Calculated properties

Calculations on a (0001) slab of hexagonal Cl3 Pu1 (space group P6_3/m) (film thickness 4.2 Å) with MVS yield a largest local spin magnetic moment μ_spin of 4.932 Bohr magnetons.
Calculations on a (001) slab of monoclinic Ag1 Ba1 I3 (space group C2/m) (film thickness 20.3 Å) with r2SCAN+D4 yield an E_surf of 0.24 J/m^2.
Calculations on gallium substituting for zinc (Ga_Zn) in triclinic La13 Zn2 (space group P-1) (sublattice concentration 1/4) with PBEsol yield a substitutional energy of -0.59 eV.
With HSEsol, we obtain for a (10-10) slab of trigonal Ni2 Si6 Ti1 (space group P-3m1) (film thickness 6.4 Å) a DOS within ~0.2 eV of E_F of 0.396 states/eV per atom.
With HSE12s, we obtain for a (010) slab of orthorhombic Be1 S2 Zn1 (space group Pmn2_1) (film thickness 21.7 Å) a computed band-gap energy of 3.92 eV.
With AM05, we obtain for a (100) slab of orthorhombic N2 Nb1 Y1 (space group Pnma) (film thickness 5.6 Å) a conduction band minimum below the vacuum level of 3.29 eV.
Calculations on rhombohedral Ti2 V11 (space group R-3m) with r2SCAN+rVV10 yield a DOS within ~0.4 eV of E_F of 1.221 states/eV per atom.
Calculations on a (101) slab of tetragonal Hf2 La2 O5 Se2 (space group I4/mmm) (film thickness 8.0 Å) with HSE06 yield an E_surf of 0.91 J/m^2.
Calculations on cubic Ba1 Si1 Sr1 (space group F-43m) with PBEsol yield a shear modulus (VRH average) of 12.39 GPa, a Hill-averaged Young's modulus of 32.00 GPa, a C11 of 53.01 GPa, a C12 of 11.87 GPa, a C44 of 8.71 GPa and a Hill-averaged Poisson ratio of 0.291.
Calculations on the (10-10) surface of Nb5Mo4 (space group P-3m1) (7.8 Å film) with HSE06 yield a DOS within ~0.2 eV of E_F of 0.696 states/eV per atom.
With HSE06+D3(BJ), we obtain for neutral interstitial lithium (Li_i) in trigonal Hf2 Se1 Te3 (space group P-3m1) (relative to the pure elements, supercell of 36 atoms) (remark: doubtful: it includes the strain energy of another functional's geometry) a ΔE_f of -1.69 eV.
Calculations on chlorine substituting for oxygen (Cl_O) in CuAl2O4 spinel (doped with 3.12% chlorine) with r²SCAN yield a net spin magnetic moment per cell of 7 Bohr magnetons.
With OFR2, we obtain for hexagonal Ge3 Y5 (space group P6_3/mcm) a DOS within ~0.4 eV of E_F of 0.577 states/eV per atom.
With PBEsol, we obtain for orthorhombic Ga1 Nb1 O4 (space group Pnc2) a V/N of 10.6 Å^3/atom. When Ga1 Nb1 O4 (C2) is measured, the volume is 12.59 Å³/atom (diffraction).
With vdW-DF3-opt2, we obtain for a (110) slab of tetragonal Cu4 Pd5 (space group I4/mmm) (film thickness 22.7 Å) a DOS within ~0.2 eV of E_F of 0.823 states/eV per atom.
With PBEsol, we obtain for a (100) slab of tetragonal In1 La2 Zn2 (space group P4/mbm) (film thickness 10.8 Å) a computed band-gap energy of 0.00 eV.
Calculations on a 2D sheet of orthorhombic F1 Ga1 S1 (space group Pnnm) (1-layer-thick film) with PBEsol+D3 yield a valence band maximum below the vacuum level of 8.60 eV.
Calculations on a 2D sheet of tetragonal Cu2 Mo1 Se4 (space group P-42m) (1-layer-thick film) with rev-vdW-DF2 yield a valence band maximum below the vacuum level of 5.35 eV.
Calculations on a neutral Ti-on-Al antisite in Ti2IrCo2PtAl2 (space group P-4m2) (32-atom cell) with r²SCAN yield a DOS within ~0.4 eV of E_F of 0.316 states/eV per atom, a spin polarization near E_F of 81.49 %, a net spin magnetic moment per cell of 13 Bohr magnetons and a largest local spin magnetic moment μ_spin of 1.595 Bohr magnetons.
With PBEsol, we obtain for Mg3BeGe4P8 (space group C2) a reciprocal of the direction-averaged inverse hole effective mass of 0.303 m₀, a median photon energy of the optical transitions of 4.082 eV and a mixing energy relative to MgGeP2 and BeGeP2 in the I-42d structure of 40.44 meV per atom.
Calculations on scandium substituting for cadmium (Sc_Cd) in orthorhombic Cd1 P2 (space group Pna2_1) (sublattice concentration 1/16) with PBEsol yield a net spin magnetic moment per cell of 1 Bohr magnetons and a largest local spin magnetic moment μ_spin of 0.321 Bohr magnetons.
Calculations on a 2D sheet of monoclinic In1 Sb5 Te9 (space group Cm) (1-layer-thick film) with MACE-MPA-0 (machine-learned potential) (remark: doubtful: it includes the strain energy of another functional's geometry) yield a formation energy of -0.16 eV atom⁻¹.
Calculations on orthorhombic Mn1 Sn4 (space group Fmmm) with HSE06 yield a DOS within ~0.4 eV of E_F of 0.378 states/eV per atom and a largest local spin magnetic moment μ_spin of 3.761 Bohr magnetons.
Calculations on Hg2Zn2STe3 (space group Cm) with PBEsol yield a formation energy of -0.28 eV atom⁻¹.
Calculations on Ag substituting for Cu in stannite Cu2CdSiTe4 (space group I-42m) (1 in 8) with r²SCAN yield a substitutional energy of 0.11 eV.
Calculations on a (11-20) slab of trigonal Al3 Cu3 Pt4 (space group P3m1) (film thickness 4.2 Å) with PBEsol yield an E_surf of 1.53 J/m^2.
Calculations on tellurium substituting for antimony (Te_Sb) (site 2 of 2) in triclinic Sb2 Zn3 (space group P-1) (sublattice concentration 1/12) with r²SCAN yield a unit-cell edge length a of 4.440 angstrom, a cell length b of 7.599 angstrom, a lattice parameter c of 8.622 angstrom, a mean dopant-site bond length (CN = 6) of 2.921 angstrom and a volume change per atom of -0.472 %.
Calculations on V6RhCu (space group Pm-3) with HSE06 yield a DOS within ~0.4 eV of E_F of 0.675 states/eV per atom.
Calculations on calcium substituting for strontium (Ca_Sr) in tetragonal N1 Pt1 Sb1 Sr2 (space group P4/mmm) (sublattice concentration 1/12) with r2SCAN+SOC yield a DOS within ~0.4 eV of E_F of 0.269 states/eV per atom.
Calculations on a neutral aluminum vacancy (V_Al) (next to 1 P and 3 Sb) in rhombohedral Al3 In1 P3 Sb1 (space group R3m) (relative to the pure elements, supercell of 32 atoms) with PBEsol (remark: doubtful) yield a ΔE_f of 2.02 eV.
With AM05, we obtain for a (11-20) slab of rhombohedral Cd3 Hg2 Se5 (space group R3m) (film thickness 4.3 Å) (remark: doubtful: it includes the strain energy of another functional's geometry) an E_surf of 0.26 J/m^2.
Calculations on Ru substituting for Si in Mg2SiO4 (space group Cmc21) (1 in 6) with r²SCAN yield a net spin magnetic moment per cell of 2 Bohr magnetons.